Task: estimate the DFT (PBEsol) result for InAlCO (space group P6_3mc, no. 186).
Answer: mean atomic volume 12.3 Å³ per atom

Q: What does CHGNet 0.3.0 (machine-learned potential) give for 2H-copper scandium oxide (space group P6_3/mmc, no. 194)?
A: The mean atomic volume is 13.0 Å³ per atom.
As measured, it has a volume of 12.79 Å³/atom (250 K, diffraction).

Q: What does DFT (PBEsol) give for Sn2InTaO6 (space group P4/mmm)?
A: The mean atomic volume is 13.7 Å³ per atom.

Task: estimate the DFT (PBEsol) result for manganese telluride (space group P6_3/mmc, no. 194).
Answer: mean atomic volume 21.1 Å³ per atom
Experiment gives MnTe (Fm-3m) a volume of 26.73 Å³/atom (diffraction).

Q: What does DFT-LDA give for ScInAlN3 (space group P3m1, no. 156)?
A: The mean atomic volume is 10.5 Å³ per atom.

Task: estimate the DFT (PBE) result for Mg2GeSiO6 (space group R3, no. 146).
Answer: mean atomic volume 9.7 Å³ per atom

Q: What does revPBE give for TiMoCo2 (space group Fm-3m, no. 225)?
A: The mean atomic volume is 13.7 Å³ per atom.

Task: estimate the RPBE result for B2 HfPt (space group Pm-3m, no. 221).
Answer: mean atomic volume 18.9 Å³ per atom
In experiments on it, the volume is 16.85 Å³/atom (diffraction).

Q: What does rSCAN give for pyrite-type CdSe2 (space group Pa-3)?
A: The mean atomic volume is 24.9 Å³ per atom.

Task: estimate the PW91 result for PbSnSTe (space group P4/mmm) (at 2 GPa).
Answer: mean atomic volume 29.4 Å³ per atom

Task: estimate the r2SCAN meta-GGA result for PbAl2ZrO6 (space group I-42m, no. 121) (P = 5 GPa).
Answer: mean atomic volume 10.1 Å³ per atom

Task: estimate the DFT (PBEsol) result for Sc4InN5 (space group Immm).
Answer: mean atomic volume 11.5 Å³ per atom